Calculations on a free-standing 2D crystal of HgSiCSe (both in-plane lattice constants changed by +1.5%) with PET-OMAD-S (machine-learned potential) yield a lowest optical phonon frequency at Γ (imaginary shown as negative) of 63.49 cm⁻¹.
Calculations on rhombohedral LiHTa2O6 [R3] with DFT-PBEsol (remark: without LO-TO splitting) yield a maximum zone-center phonon frequency (no LO-TO splitting) of 1174 cm⁻¹.
Calculations on orthorhombic chromium tantalum oxide (CrTaO4) [Cmmm] with DFT-PBE yield a θ_D from the mean sound velocity of 555.5 K.
With HSE06@PBE, we obtain for trigonal ordered InSe0.25S0.75 [P3m1] a calculated lowest direct band-gap energy E_dir of 1.352 eV.
With DFT-PBE, we obtain for CoNi3Ag2Sn2 [Pm] a theoretical density of 9.463 g/cm³, a nearest-neighbor distance averaged over all atoms of 2.637 Å, a unit-cell parameter a of 4.690 Å, a b-axis length of 4.429 Å, a cell length c of 5.814 Å and a lattice parameter β (conventional cell) of 90.11 degrees.
Calculations on cubic K2SiF6 [Fm-3m] (+2% biaxial strain in the (001) plane) with DFT-PBE yield a theoretical density of 2.516 g/cm³, a nearest-neighbor distance averaged over all atoms of 1.993 Å, a minimum first-shell distance around Si of 1.713 Å, a maximum first-shell bond length around silicon of 1.720 Å and a perpendicular strain ε_⊥ along the (001) normal of -1.651 %. In the lab, unstrained K2SiF6 (cubic, Fm-3m) shows a density of 2.66 g/cm³.
With DFT-PBE, we obtain for wurtzite AlSb [P63mc] (remark: doubtful: it includes the strain energy of another functional's geometry) an energy relative to zinc blende of 6.62 meV atom⁻¹.
Calculations on tetragonal sodium zirconium indium carbide (Na3Zr3In2C2) [P-4m2] with revTPSS yield a near-Fermi-level density of states (DOS, window half-width ≈ 0.2 eV) of 0.568 states/eV per atom.
Calculations on hexagonal BN [P-6m2] ((0001)-plane biaxial strain: +1%) with GFN1-xTB (tight binding) (remark: without LO-TO splitting) yield a maximum zone-center phonon frequency (no LO-TO splitting) of 1196 cm⁻¹. Experimentally, unstrained BN (hexagonal, AA' stacking, P63/mmc) has a highest zone-centre phonon of 1366 cm⁻¹ (Raman spectroscopy).
Calculations on trigonal WMoSTe3 [P3m1] ([11-20]–[0001] shear strain: +2.4%) with PBE0 yield a calculated lowest direct band-gap energy E_dir of 1.775 eV.
With PET-MAD-S 1.6 (machine-learned potential), we obtain for ZnO [F-43m] (+1% biaxial strain in the (111) plane) an E_strain of 1.690 meV atom⁻¹ and an average in-plane normal stress (+ tensile, − compressive) of 2.394 GPa.
With rigid-ion Morse (force field), we obtain for orthorhombic barium calcium zirconium oxide (BaCaZr2O6) [Imm2] a total energy with respect to the P4/mmm structure of -22.58 meV atom⁻¹.
Calculations on monoclinic ordered Ge1.5Si1.5N4 [Cc] ((100)-plane biaxial strain: -1%) with DFT-PBEsol yield an atomic volume of 11 Å³ per atom.
With DFT-PBEsol, we obtain for rhombohedral bismuth indium gallium oxide (BiIn2GaO6) [R3] a formation enthalpy of -1.6 eV/atom.
Calculations on monoclinic Pb2ZrGeN4 [Cm] ((100)-plane biaxial strain: -2%) with DFT-PBEsol yield a calculated lowest direct band-gap energy E_dir of 2.134 eV.
Calculations on rhombohedral bismuth ruthenium iron oxide (Bi2RuFeO6) [R3] with DFT-PBE yield a formation enthalpy of -1.0 eV/atom.